Relaxed structures from a DFT study of interstitial Mn in WO3 (P21/c)

They can include metastable forms and reference structures, such as a clean host or a free molecule. Learned potentials proposed many of the starting structures, and made any amorphous part.

A periodic cell (MnO48W16, charge +3, atomic moments summing to 3.9 μB), relaxed in r2SCAN with forces of up to 0.20 eV/Å left:
65
Lattice="0 -10.3897 0 10.5708 0 0.0118 5.0934 -5.1948 7.7434" pbc="T T T"
O 4.053 -6.842 0.045
O 1.426 -3.479 0.011
O 1.334 -8.415 0.051
O 3.949 -1.735 0.081
O 9.249 -1.602 0.077
Mn 0.78 -6.529 0.417
O 10.432 -5.106 1.464
O 2.447 -10.605 1.607
O 5.012 -10.188 1.645
O 2.409 -5.457 1.603
W 6.535 -3.958 1.64
O 7.7 -10.522 1.75
O 10.357 -10.188 1.65
W 1.3 -9.246 1.748
W 6.447 -9.07 1.676
O 7.777 -5.357 1.667
O 5.068 -4.977 1.676
W 1.264 -3.781 1.722
O 10.821 -7.442 2.049
W 4.003 -11.769 2.217
W 9.067 -11.684 2.198
O 2.844 -8.016 2.244
O 5.498 -7.55 2.188
W 3.858 -6.535 2.218
O 8.055 -2.776 2.227
O 5.512 -2.37 2.192
O 10.705 -2.441 2.174
O 8.077 -8 2.299
W 9.096 -6.543 2.261
O 2.829 -2.806 2.282
O 11.772 -9.358 3.752
O 11.746 -4.355 3.812
O 6.554 -4.267 3.816
O 3.947 -11.329 3.92
O 9.207 -11.325 3.9
O 6.393 -9.538 3.901
O 3.906 -6.136 3.922
O 9.152 -6.13 3.945
O 4.984 -13.176 5.501
O 10.264 -13.228 5.527
O 12.875 -12.859 5.53
O 7.691 -12.835 5.531
W 11.75 -8.972 5.52
O 12.919 -7.61 5.535
W 11.611 -4.044 5.538
W 6.489 -3.797 5.497
W 6.374 -9.17 5.607
O 4.936 -8.06 5.647
O 10.233 -8.016 5.566
O 7.601 -7.702 5.551
W 14.204 -11.759 6.003
O 10.729 -10.612 6.025
O 13.303 -10.203 6.012
W 9.208 -11.61 6.084
O 8.021 -10.241 6.089
W 8.953 -6.539 6.12
W 14.456 -6.399 6.113
O 10.583 -5.476 6.061
O 5.37 -5.364 6.106
O 13.243 -5.035 6.066
O 7.916 -5.065 6.172
O 5.51 -10.753 6.389
O 11.682 -13.965 7.711
O 14.297 -12.133 7.749
O 11.727 -8.773 7.677

A periodic cell (MnO48W16, charge +1), relaxed in r2SCAN with forces of up to 0.27 eV/Å left:
65
Lattice="0 -10.3897 0 10.5708 0 0.0118 5.0934 -5.1948 7.7434" pbc="T T T"
O 3.642 -6.863 0.004
O 9.234 -6.8 0.023
O 3.972 -1.639 0.04
O 9.166 -1.605 0.064
Mn 1.908 -7.118 0.9
O 2.404 -10.678 1.682
O 5.003 -10.212 1.668
O 10.26 -10.137 1.671
W 6.481 -9.143 1.659
O 2.366 -5.417 1.729
O 7.729 -5.414 1.715
O 5.078 -4.998 1.653
O 10.277 -4.946 1.686
W 1.156 -3.861 1.658
W 6.631 -3.935 1.675
O 7.653 -10.611 1.767
W 1.305 -9.261 1.786
O 10.885 -7.411 1.994
O 5.489 -7.559 2.073
O 10.765 -2.306 2.099
W 3.952 -11.831 2.171
W 9.16 -11.675 2.186
O 8.128 -8.055 2.159
W 9.185 -6.592 2.181
W 3.994 -6.444 2.211
O 2.819 -2.877 2.158
O 8.117 -2.825 2.234
O 5.506 -2.415 2.158
O 2.824 -8.042 2.294
O 11.685 -9.463 3.821
O 6.419 -9.366 3.796
O 6.457 -4.281 3.828
O 11.708 -4.178 3.803
O 3.894 -11.416 3.88
O 9.21 -11.357 3.923
O 9.208 -6.267 3.908
O 3.946 -6.133 3.932
O 7.564 -12.805 5.45
O 12.853 -12.806 5.534
W 6.425 -8.992 5.516
O 7.564 -7.598 5.535
O 12.852 -7.611 5.496
W 6.467 -3.838 5.534
W 11.718 -3.82 5.524
O 4.89 -13.24 5.584
O 10.161 -13.217 5.627
W 11.76 -9.015 5.557
O 10.18 -8.076 5.633
O 4.861 -8.01 5.595
O 7.92 -10.213 5.943
W 14.42 -11.653 6.046
W 9.108 -11.602 6.015
O 5.337 -10.611 6.04
O 13.206 -10.244 5.975
O 10.63 -5.429 6.038
O 7.955 -5.046 6.002
O 13.214 -5.032 5.983
W 9.137 -6.448 6.064
W 14.419 -6.401 6.096
O 10.593 -10.629 6.175
O 5.338 -5.396 6.152
O 11.709 -14.023 7.682
O 6.528 -13.924 7.697
O 6.404 -8.791 7.667
O 11.792 -8.781 7.699

A periodic cell (MnO48W16, charge +1, atomic moments summing to 3.8 μB), relaxed in r2SCAN with forces of up to 0.25 eV/Å left:
65
Lattice="0 -10.3897 0 10.5708 0 0.0118 5.0934 -5.1948 7.7434" pbc="T T T"
O 3.899 -6.892 0.004
O 9.217 -6.865 0.018
Mn 1.413 -6.516 0.04
O 3.947 -1.66 0.051
O 9.237 -1.662 0.059
O 2.37 -5.458 1.555
W 6.543 -3.972 1.644
O 2.424 -10.605 1.682
O 7.711 -10.568 1.679
O 5.062 -10.221 1.699
O 10.342 -10.227 1.683
W 1.27 -9.197 1.726
W 6.592 -9.076 1.671
O 7.713 -5.402 1.702
O 5.026 -5.036 1.662
O 10.353 -5.03 1.66
W 1.286 -3.812 1.7
O 10.74 -7.583 2.093
W 4.004 -11.695 2.201
W 9.127 -11.731 2.209
O 2.767 -7.997 2.236
O 8.058 -7.98 2.215
O 5.415 -7.605 2.187
W 3.917 -6.539 2.232
W 9.226 -6.493 2.221
O 2.778 -2.809 2.219
O 8.027 -2.805 2.214
O 5.433 -2.45 2.158
O 10.688 -2.422 2.193
O 11.749 -9.431 3.822
O 6.49 -4.277 3.823
O 11.796 -4.3 3.839
O 3.953 -11.354 3.93
O 9.146 -11.342 3.928
O 6.474 -9.478 3.855
O 9.209 -6.168 3.941
O 3.88 -6.121 3.932
O 10.191 -13.248 5.522
O 12.872 -12.833 5.526
W 6.433 -9.026 5.543
W 11.779 -9.028 5.545
O 7.59 -7.64 5.525
O 12.88 -7.613 5.519
W 6.493 -3.891 5.523
W 11.72 -3.872 5.536
O 4.917 -13.241 5.593
O 7.565 -12.805 5.551
O 4.887 -8.057 5.569
O 10.196 -8.05 5.606
W 14.381 -11.705 6.042
W 9.165 -11.632 6.037
O 13.258 -10.238 5.994
O 7.934 -5.059 6.041
O 10.663 -10.641 6.072
O 7.945 -10.253 6.112
W 9.145 -6.488 6.085
W 14.416 -6.428 6.105
O 5.35 -5.418 6.107
O 10.621 -5.425 6.1
O 13.224 -5.049 6.091
O 5.423 -10.692 6.219
O 11.691 -13.936 7.695
O 6.452 -13.831 7.73
O 11.724 -8.801 7.67
O 6.419 -8.7 7.714

A periodic cell (MnO48W16, charge +5, atomic moments summing to 2.1 μB), relaxed in r2SCAN with forces of up to 0.16 eV/Å left:
65
Lattice="0 -10.3897 0 10.5708 0 0.0118 5.0934 -5.1948 7.7434" pbc="T T T"
O 4.06 -1.705 0.03
O 1.5 -8.655 0.142
O 9.26 -6.781 0.093
O 9.235 -1.649 0.131
Mn 3.266 -9.122 0.434
O 4.844 -9.965 1.422
O 2.455 -10.482 1.466
W 6.621 -9.169 1.643
O 2.451 -5.481 1.631
O 7.605 -10.651 1.734
O 10.208 -10.135 1.694
O 7.584 -5.375 1.728
O 4.941 -4.939 1.697
W 1.283 -4.083 1.663
W 6.376 -3.834 1.705
O 10.294 -5.01 1.752
W 11.537 -9.033 2.011
O 2.932 -8.113 2.073
O 5.506 -7.483 2.116
W 9.207 -1.53 2.07
W 3.827 -11.712 2.154
O 8.075 -8 2.193
W 8.975 -6.394 2.236
O 2.757 -2.747 2.158
O 10.74 -2.417 2.196
O 5.494 -2.275 2.152
O 10.697 -7.512 2.28
W 3.997 -6.552 2.279
O 8.065 -2.876 2.254
O 11.829 -9.462 3.837
O 6.437 -9.369 3.813
O 11.851 -4.253 3.816
O 3.867 -11.345 3.855
O 9.191 -11.325 3.882
O 6.49 -4.322 3.875
O 3.877 -6.241 3.982
O 9.013 -6.091 3.969
O 7.561 -12.801 5.404
O 10.231 -13.232 5.533
O 12.935 -12.824 5.541
W 6.427 -8.987 5.532
W 11.776 -3.83 5.519
O 10.224 -8.075 5.563
O 4.875 -8.047 5.632
O 7.569 -7.572 5.596
O 12.872 -7.615 5.617
W 6.571 -3.886 5.572
O 4.969 -13.315 5.723
W 9.136 -11.551 5.713
W 11.933 -9.105 5.668
O 5.354 -10.645 6.024
O 13.264 -10.244 6.028
O 10.681 -5.443 6.029
W 14.533 -11.773 6.114
O 10.608 -10.637 6.127
O 7.944 -10.255 6.069
W 9.285 -6.607 6.051
W 14.48 -6.394 6.125
O 13.318 -5.034 6.072
O 5.441 -5.474 6.15
O 8.105 -4.801 6.466
O 8.997 -12.608 7.569
O 11.8 -13.979 7.686
O 6.39 -8.845 7.718
O 11.669 -8.777 7.719

A periodic cell (MnO48W16, charge +7), relaxed in r2SCAN with forces of up to 0.30 eV/Å left:
65
Lattice="0 -10.3897 0 10.5708 0 0.0118 5.0934 -5.1948 7.7434" pbc="T T T"
O 4.065 -1.735 0.027
O 9.316 -6.795 0.095
O 9.23 -1.689 0.092
O 1.545 -8.72 0.171
Mn 3.291 -9.142 0.371
O 4.645 -9.925 1.216
O 2.414 -10.478 1.539
O 2.466 -5.473 1.611
O 7.549 -10.639 1.677
O 10.207 -10.146 1.661
W 6.749 -9.049 1.652
O 7.611 -5.357 1.724
O 4.955 -4.997 1.715
W 1.337 -4.06 1.656
W 6.357 -3.863 1.72
O 10.301 -4.99 1.77
W 9.185 -1.532 1.982
W 11.536 -9.082 2.105
O 8.143 -8.006 2.143
W 3.802 -11.728 2.169
O 2.866 -8.09 2.156
O 5.468 -7.541 2.171
W 9.066 -6.309 2.236
O 2.719 -2.749 2.197
O 10.691 -2.428 2.186
O 5.44 -2.298 2.162
O 10.699 -7.532 2.303
W 3.959 -6.591 2.328
O 8.02 -2.843 2.252
O 3.852 -11.301 3.847
O 9.173 -11.197 3.805
O 6.445 -9.354 3.78
O 11.875 -4.267 3.813
O 11.801 -9.515 3.896
O 6.492 -4.277 3.879
O 3.873 -6.181 4.011
O 9.006 -6.079 3.97
O 10.251 -13.186 5.453
O 7.662 -12.857 5.529
O 12.974 -12.848 5.55
W 6.424 -9.002 5.503
O 10.236 -8.11 5.546
W 11.751 -3.819 5.501
O 4.993 -13.267 5.627
W 9.152 -11.507 5.556
O 4.909 -8.013 5.597
O 7.589 -7.564 5.598
O 12.896 -7.648 5.617
W 6.491 -3.844 5.572
W 11.923 -9.105 5.741
O 5.339 -10.613 6.004
O 7.931 -10.268 6.025
W 9.293 -6.674 6.033
O 10.644 -5.442 5.988
W 14.488 -11.718 6.129
O 10.605 -10.649 6.141
O 13.26 -10.259 6.119
W 14.491 -6.369 6.097
O 13.306 -5.048 6.099
O 5.476 -5.444 6.18
O 8.206 -4.767 6.618
O 11.756 -13.936 7.678
O 9.06 -12.923 7.693
O 6.397 -8.834 7.716
O 11.64 -8.77 7.729

A periodic cell (MnO48W16, charge +7, atomic moments summing to 1.9 μB), relaxed in r2SCAN with forces of up to 0.27 eV/Å left:
65
Lattice="0 -10.3897 0 10.5708 0 0.0118 5.0934 -5.1948 7.7434" pbc="T T T"
O 4.068 -1.738 0.034
O 9.323 -6.745 0.106
O 9.242 -1.723 0.073
O 1.538 -8.732 0.159
Mn 3.274 -9.171 0.411
O 4.79 -9.996 1.394
O 7.586 -10.621 1.641
O 2.455 -10.487 1.563
O 10.219 -10.152 1.626
W 6.649 -9.127 1.624
O 2.489 -5.459 1.582
W 1.346 -4.054 1.636
O 7.624 -5.328 1.727
O 4.958 -4.963 1.736
W 6.367 -3.854 1.714
O 10.346 -5.018 1.831
W 9.217 -1.55 1.932
W 11.53 -9.074 2.077
O 8.065 -7.98 2.099
O 2.758 -2.741 2.144
W 3.859 -11.707 2.202
O 2.868 -8.086 2.151
O 5.472 -7.496 2.162
W 9.017 -6.357 2.24
O 8.043 -2.837 2.239
O 10.728 -2.426 2.185
O 5.485 -2.273 2.191
O 10.678 -7.549 2.299
W 3.958 -6.58 2.322
O 9.162 -11.184 3.767
O 6.445 -9.358 3.765
O 11.972 -4.19 3.825
O 3.835 -11.392 3.921
O 11.789 -9.51 3.881
O 6.543 -4.255 3.914
O 3.836 -6.182 4.012
O 8.984 -6.117 3.971
O 10.235 -13.182 5.417
W 9.125 -11.466 5.512
W 6.409 -8.979 5.482
O 12.954 -12.863 5.64
O 7.668 -12.814 5.581
O 10.215 -8.096 5.558
O 4.886 -8.018 5.565
O 12.873 -7.65 5.616
O 7.56 -7.536 5.597
W 6.538 -3.856 5.611
W 11.657 -3.873 5.555
O 5.017 -13.253 5.692
W 11.912 -9.114 5.718
O 5.366 -10.602 6.001
O 7.943 -10.207 5.999
O 10.648 -5.437 5.956
W 14.532 -11.706 6.12
O 10.596 -10.662 6.129
O 13.257 -10.266 6.091
W 9.237 -6.682 6.057
W 14.473 -6.358 6.069
O 13.291 -5.048 6.122
O 5.449 -5.442 6.151
O 8.142 -4.814 6.563
O 11.7 -13.939 7.64
O 9.1 -12.96 7.713
O 6.373 -8.837 7.695
O 11.625 -8.776 7.723

A periodic cell (MnO48W16, charge +2, atomic moments summing to 4.8 μB), relaxed in r2SCAN with forces of up to 0.27 eV/Å left:
65
Lattice="0 -10.3897 0 10.5708 0 0.0118 5.0934 -5.1948 7.7434" pbc="T T T"
O 1.314 -8.594 0.038
O 4.023 -6.853 0.031
O 9.332 -6.847 0.022
O 3.986 -1.668 0.075
O 9.284 -1.63 0.07
Mn 1.087 -6.493 0.166
O 2.418 -10.621 1.649
O 2.362 -5.481 1.568
O 7.729 -5.396 1.64
W 6.554 -4.013 1.649
O 7.683 -10.551 1.722
O 5.008 -10.186 1.697
O 10.321 -10.183 1.705
W 1.282 -9.246 1.748
W 6.443 -9.076 1.684
O 5.025 -4.975 1.702
O 10.349 -5.001 1.663
W 1.18 -3.804 1.725
W 3.989 -11.812 2.224
W 9.062 -11.691 2.2
O 2.825 -8.021 2.229
O 8.076 -8.001 2.208
O 5.464 -7.549 2.178
O 10.789 -7.507 2.166
W 9.193 -6.59 2.249
W 3.845 -6.525 2.213
O 2.832 -2.839 2.224
O 8.076 -2.807 2.192
O 5.51 -2.376 2.221
O 10.738 -2.362 2.195
O 11.796 -9.394 3.815
O 6.558 -4.251 3.826
O 11.834 -4.29 3.834
O 3.891 -11.357 3.932
O 9.145 -11.351 3.916
O 6.481 -9.47 3.857
O 9.115 -6.159 3.941
O 3.861 -6.13 3.917
O 4.936 -13.211 5.521
W 11.719 -8.951 5.545
O 10.192 -8.012 5.547
W 6.446 -3.804 5.516
O 10.252 -13.228 5.553
O 7.61 -12.796 5.59
O 12.863 -12.805 5.611
W 6.512 -9.179 5.576
O 4.937 -8.041 5.607
O 7.587 -7.625 5.587
O 12.885 -7.579 5.565
W 11.766 -4.054 5.572
W 14.237 -11.674 6.026
O 10.686 -10.603 6.04
O 10.612 -5.446 6.019
W 9.267 -11.721 6.051
O 7.986 -10.241 6.062
O 13.271 -10.173 6.08
W 8.994 -6.465 6.111
W 14.528 -6.523 6.094
O 5.379 -5.399 6.083
O 13.263 -5.033 6.057
O 5.424 -10.677 6.168
O 7.946 -5.01 6.164
O 11.655 -13.98 7.707
O 11.679 -8.771 7.689
O 6.42 -8.724 7.74

A periodic cell (MnO48W16, charge +4, atomic moments summing to 2.9 μB), relaxed in r2SCAN with forces of up to 0.21 eV/Å left:
65
Lattice="0 -10.3897 0 10.5708 0 0.0118 5.0934 -5.1948 7.7434" pbc="T T T"
O 4.109 -6.868 0.025
O 9.456 -6.946 0.045
O 1.429 -3.441 0.018
O 1.31 -8.3 0.117
O 3.964 -1.723 0.1
O 9.28 -1.6 0.059
Mn 0.686 -6.484 0.505
O 2.223 -5.624 1.396
O 10.371 -5.073 1.483
O 2.41 -10.616 1.605
O 10.327 -10.17 1.644
O 7.72 -5.391 1.619
O 4.99 -4.946 1.645
W 6.5 -3.977 1.625
O 7.669 -10.535 1.729
O 4.976 -10.177 1.69
W 6.447 -9.095 1.689
W 1.271 -3.769 1.719
W 1.28 -9.244 1.768
O 10.804 -7.395 2.122
W 3.996 -11.764 2.22
W 9.059 -11.699 2.176
O 5.473 -7.547 2.215
W 3.863 -6.58 2.174
O 8.036 -2.782 2.183
O 10.695 -2.459 2.176
O 5.488 -2.368 2.209
O 2.852 -8.047 2.252
O 8.056 -8.003 2.299
W 9.051 -6.53 2.29
O 2.842 -2.844 2.272
O 11.771 -9.361 3.752
O 11.816 -4.356 3.805
O 6.576 -4.284 3.784
O 3.92 -11.34 3.946
O 9.195 -11.336 3.873
O 6.411 -9.56 3.927
O 3.845 -6.11 3.861
O 9.082 -6.092 3.963
O 5.032 -13.152 5.453
O 10.331 -13.208 5.484
O 7.739 -12.867 5.52
W 11.737 -8.959 5.524
O 12.939 -7.626 5.532
W 11.636 -4.058 5.534
W 6.507 -3.798 5.46
W 6.412 -9.16 5.625
O 4.963 -8.056 5.635
O 10.243 -7.99 5.553
O 7.622 -7.701 5.556
O 12.94 -12.858 5.676
W 14.268 -11.726 5.973
O 10.753 -10.607 6.004
O 10.577 -5.464 6.036
W 9.231 -11.617 6.071
O 8.054 -10.246 6.09
O 13.338 -10.21 6.062
W 8.951 -6.517 6.142
W 14.47 -6.407 6.096
O 5.369 -5.349 6.065
O 13.247 -5.046 6.077
O 7.901 -5.062 6.222
O 5.56 -10.753 6.467
O 11.645 -13.983 7.729
O 11.698 -8.769 7.667

A periodic cell (MnO48W16, charge +6, atomic moments summing to 1.1 μB), relaxed in r2SCAN with forces of up to 0.25 eV/Å left:
65
Lattice="0 -10.3897 0 10.5708 0 0.0118 5.0934 -5.1948 7.7434" pbc="T T T"
O 4.066 -1.752 0.028
O 1.537 -8.724 0.143
O 9.289 -6.792 0.097
O 9.229 -1.718 0.088
Mn 3.288 -9.162 0.394
O 4.771 -9.978 1.359
O 2.444 -10.475 1.547
O 10.225 -10.161 1.632
W 6.658 -9.109 1.63
O 2.477 -5.457 1.597
O 7.584 -10.624 1.661
O 7.616 -5.335 1.717
O 4.949 -4.975 1.717
W 1.33 -4.052 1.656
W 6.367 -3.87 1.714
O 10.32 -5.015 1.77
W 9.192 -1.534 1.966
W 11.542 -9.081 2.062
O 2.865 -8.075 2.147
W 3.855 -11.704 2.19
O 8.061 -7.974 2.158
O 5.466 -7.5 2.174
W 9.036 -6.355 2.237
O 2.734 -2.722 2.173
O 10.699 -2.427 2.2
O 5.468 -2.297 2.188
O 10.679 -7.551 2.286
W 3.955 -6.575 2.329
O 8.027 -2.835 2.26
O 9.173 -11.183 3.792
O 6.438 -9.375 3.79
O 11.892 -4.275 3.815
O 3.869 -11.312 3.88
O 11.796 -9.506 3.869
O 6.509 -4.28 3.9
O 3.852 -6.17 4.016
O 9.014 -6.079 3.963
O 10.257 -13.179 5.431
O 12.979 -12.858 5.55
O 7.672 -12.844 5.532
W 9.149 -11.504 5.539
W 6.429 -8.994 5.505
O 10.234 -8.087 5.54
W 11.753 -3.824 5.501
O 4.9 -8.014 5.585
O 7.585 -7.566 5.588
O 12.885 -7.647 5.605
W 6.516 -3.855 5.597
O 5.013 -13.259 5.67
W 11.896 -9.096 5.712
O 5.332 -10.603 6.028
O 7.932 -10.264 6.022
O 10.656 -5.432 6.016
W 14.487 -11.714 6.129
O 10.598 -10.646 6.136
O 13.236 -10.264 6.097
W 9.282 -6.638 6.059
W 14.483 -6.377 6.086
O 13.3 -5.052 6.115
O 5.452 -5.451 6.17
O 8.144 -4.814 6.567
O 11.744 -13.925 7.672
O 9.087 -12.946 7.686
O 6.387 -8.82 7.715
O 11.637 -8.766 7.724

A periodic cell (MnO48W16, charge +4, atomic moments summing to 2.9 μB), relaxed in r2SCAN with forces of up to 0.18 eV/Å left:
65
Lattice="0 -10.3897 0 10.5708 0 0.0118 5.0934 -5.1948 7.7434" pbc="T T T"
O 9.324 -6.743 0.12
O 3.955 -1.67 0.073
O 9.262 -1.733 0.052
O 2.415 -5.402 1.542
O 7.642 -10.63 1.582
W 6.498 -9.127 1.643
O 7.636 -5.445 1.598
W 1.445 -3.905 1.561
O 2.455 -10.578 1.653
O 5.013 -10.153 1.67
O 10.363 -10.237 1.705
W 1.446 -9.102 1.679
O 5.019 -4.936 1.658
O 10.258 -4.805 1.747
W 6.644 -3.972 1.685
W 9.203 -11.538 2.132
O 2.83 -7.945 2.115
W 9.232 -6.631 2.092
W 4.01 -11.749 2.231
O 8.088 -8.013 2.221
O 5.504 -7.564 2.17
O 10.74 -7.566 2.249
W 4.03 -6.467 2.155
O 2.792 -2.801 2.209
O 5.511 -2.334 2.232
O 8.267 -3.014 2.446
O 10.686 -2.478 2.386
Mn 9.815 -3.877 3.345
O 9.179 -5.696 3.743
O 9.06 -11.227 3.839
O 6.548 -9.498 3.753
O 11.805 -9.398 3.81
O 6.409 -4.268 3.837
O 11.614 -4.335 3.816
O 3.859 -11.354 3.929
O 3.905 -6.162 3.857
O 10.034 -13.334 5.132
O 7.681 -7.648 5.395
O 7.539 -12.831 5.521
W 6.628 -9.098 5.455
W 11.693 -8.987 5.513
O 4.999 -8.046 5.524
O 10.21 -7.941 5.512
O 12.909 -7.631 5.538
W 6.363 -3.808 5.53
O 4.832 -13.2 5.584
O 12.833 -12.809 5.577
W 11.88 -3.924 5.637
O 13.205 -5.065 5.924
W 9.178 -11.735 5.975
O 5.338 -10.564 6.03
O 10.618 -10.628 5.968
O 7.955 -10.297 6.034
W 14.423 -11.549 6.09
O 13.203 -10.234 6.078
W 14.524 -6.635 6.067
W 9.086 -6.387 6.138
O 5.259 -5.404 6.1
O 10.559 -5.344 6.144
O 7.842 -5.081 6.083
O 6.484 -8.675 7.628
O 6.375 -13.934 7.724
O 11.649 -13.925 7.657
O 9.186 -12.123 7.679
O 11.735 -8.697 7.741

A periodic cell (MnO48W16, charge +3, atomic moments summing to 3.9 μB), relaxed in r2SCAN with forces of up to 0.20 eV/Å left:
65
Lattice="0 -10.3897 0 10.5708 0 0.0118 5.0934 -5.1948 7.7434" pbc="T T T"
O 1.385 -3.552 0.007
O 3.971 -1.692 0.039
O 4.066 -6.715 0.108
O 9.271 -1.642 0.079
O 2.361 -10.618 1.628
W 6.62 -3.787 1.625
O 7.737 -10.606 1.693
O 5.056 -10.171 1.697
O 10.303 -10.153 1.709
W 6.705 -9.145 1.687
W 1.153 -9.021 1.678
O 2.399 -5.449 1.684
O 7.645 -5.379 1.686
O 10.324 -4.946 1.709
W 1.373 -3.984 1.705
O 4.942 -4.827 1.887
W 3.867 -11.511 2.124
O 8.129 -7.969 2.145
O 10.766 -7.539 2.148
W 9.326 -11.766 2.229
O 2.832 -8.048 2.169
O 5.509 -7.567 2.217
W 3.977 -6.647 2.174
W 9.163 -6.4 2.166
O 8.134 -2.831 2.173
O 5.487 -2.377 2.195
O 10.836 -2.345 2.232
O 2.973 -2.943 2.407
Mn 4.457 -3.849 3.511
O 11.835 -9.451 3.771
O 6.53 -9.401 3.825
O 9.166 -11.393 3.931
O 3.848 -11.252 3.856
O 9.176 -6.16 3.889
O 3.889 -6.026 3.878
O 11.751 -4.253 3.863
O 6.374 -4.231 3.872
O 4.747 -13.316 5.252
O 12.832 -12.797 5.543
W 11.888 -9.103 5.488
W 6.446 -8.994 5.53
O 10.246 -8.077 5.545
O 12.921 -7.637 5.501
O 10.134 -13.232 5.619
O 7.563 -12.773 5.619
O 4.917 -8.009 5.571
O 7.602 -7.592 5.55
W 11.691 -3.799 5.564
W 6.63 -3.91 5.674
W 14.487 -11.696 6.025
O 5.391 -10.648 6.012
O 10.677 -10.607 6.016
O 13.283 -10.259 6.025
O 7.979 -5.022 5.966
W 9.156 -11.567 6.104
O 7.98 -10.198 6.062
W 9.253 -6.615 6.058
W 14.406 -6.403 6.123
O 5.327 -5.381 6.108
O 10.604 -5.437 6.093
O 13.197 -5.05 6.071
O 11.709 -13.965 7.723
O 6.34 -13.925 7.665
O 14.424 -12.05 7.74
O 11.713 -8.744 7.654

A periodic cell (MnO48W16, charge +3, atomic moments summing to 3.8 μB), relaxed in r2SCAN with forces of up to 0.20 eV/Å left:
65
Lattice="0 -10.3897 0 10.5708 0 0.0118 5.0934 -5.1948 7.7434" pbc="T T T"
O 9.344 -6.749 0.029
O 4.116 -1.62 0.044
O 4.072 -6.768 0.114
O 2.419 -10.606 1.633
O 7.661 -10.573 1.638
O 7.682 -5.413 1.624
W 6.625 -3.974 1.588
W 1.483 -9.1 1.732
W 6.379 -8.983 1.669
O 2.398 -5.39 1.73
W 1.122 -3.811 1.652
O 5.008 -10.166 1.764
O 10.3 -10.08 1.766
O 10.294 -4.96 1.766
O 5.037 -4.911 1.797
W 9.184 -11.453 1.951
O 2.875 -8 2.134
O 8.095 -8.026 2.074
O 8.197 -2.877 2.091
O 2.845 -2.842 2.06
O 10.772 -2.3 2.062
W 4.008 -11.851 2.185
O 10.798 -7.571 2.229
O 5.461 -7.502 2.181
W 9.258 -6.634 2.19
W 3.854 -6.325 2.196
O 5.572 -2.385 2.248
O 9.042 -11.569 3.808
O 6.573 -9.366 3.801
O 11.845 -9.437 3.786
O 11.842 -4.123 3.814
O 3.814 -11.449 3.888
O 9.081 -6.196 3.893
O 3.827 -6.142 3.94
O 6.81 -4.117 3.948
Mn 8.276 -2.944 3.968
O 10.099 -13.251 5.479
W 6.56 -9.095 5.53
W 11.655 -9.056 5.496
O 10.166 -8.072 5.482
O 4.902 -8.027 5.549
W 11.846 -3.881 5.55
O 4.866 -13.256 5.557
O 12.83 -12.745 5.648
O 7.591 -7.615 5.626
O 12.808 -7.574 5.566
O 7.6 -12.81 5.658
W 6.274 -3.92 5.769
O 5.375 -10.626 5.922
O 10.66 -5.43 5.939
O 10.712 -10.658 6.003
O 8.029 -10.253 5.992
W 14.353 -6.622 5.978
O 5.366 -5.462 5.979
O 13.271 -5.004 6.019
W 9.215 -11.687 6.145
W 14.369 -11.546 6.062
O 13.274 -10.125 6.063
W 9.122 -6.391 6.08
O 7.98 -5.016 6.158
O 11.635 -8.773 7.639
O 11.552 -13.962 7.669
O 6.38 -13.949 7.714
O 6.346 -8.849 7.652
O 14.356 -6.807 7.748

A periodic cell (MnO48W16, charge +2, atomic moments summing to 4.8 μB), relaxed in r2SCAN with forces of up to 0.28 eV/Å left:
65
Lattice="0 -10.3897 0 10.5708 0 0.0118 5.0934 -5.1948 7.7434" pbc="T T T"
O 3.947 -6.779 0.095
O 9.232 -6.812 0.078
O 3.904 -1.628 0.066
O 9.201 -1.62 0.098
O 2.357 -10.555 1.72
O 7.704 -10.57 1.733
O 5.019 -10.159 1.683
O 10.266 -10.154 1.7
W 6.575 -9.177 1.696
W 11.658 -9.026 1.708
O 2.4 -5.36 1.692
O 4.995 -4.926 1.704
O 10.296 -4.947 1.692
W 1.241 -3.969 1.674
W 6.444 -3.821 1.683
O 7.672 -5.317 1.78
W 3.921 -6.625 2.149
W 3.792 -11.579 2.192
O 2.777 -7.999 2.229
O 8.053 -7.958 2.244
O 5.46 -7.554 2.208
O 10.722 -7.519 2.172
W 9.067 -6.453 2.23
O 5.424 -2.34 2.192
O 10.784 -2.331 2.23
W 9.224 -11.793 2.27
O 8.069 -2.788 2.266
O 2.856 -2.838 2.364
O 11.751 -9.409 3.838
O 3.864 -11.253 3.911
O 6.462 -9.402 3.851
O 9.172 -6.133 3.947
O 3.873 -5.986 3.86
O 6.353 -4.196 3.895
O 11.757 -4.222 3.879
Mn 3.959 -3.893 3.851
O 9.168 -11.348 3.971
O 4.794 -13.236 5.494
O 12.838 -12.776 5.536
W 6.421 -8.958 5.55
O 7.565 -7.565 5.541
O 12.874 -7.585 5.527
O 10.129 -13.202 5.62
O 7.549 -12.75 5.58
W 11.825 -9.045 5.552
O 4.87 -7.984 5.567
O 10.194 -8.027 5.618
W 6.58 -3.863 5.635
W 11.672 -3.769 5.589
O 7.949 -5.002 6.011
O 13.232 -4.991 6.029
W 14.465 -11.642 6.115
W 9.107 -11.542 6.107
O 5.346 -10.585 6.11
O 10.622 -10.576 6.102
O 7.936 -10.17 6.083
O 13.224 -10.223 6.051
W 9.204 -6.525 6.093
W 14.394 -6.403 6.144
O 5.317 -5.385 6.124
O 10.606 -5.397 6.139
O 6.35 -13.914 7.703
O 11.71 -13.948 7.731
O 6.414 -8.708 7.722
O 11.704 -8.715 7.712
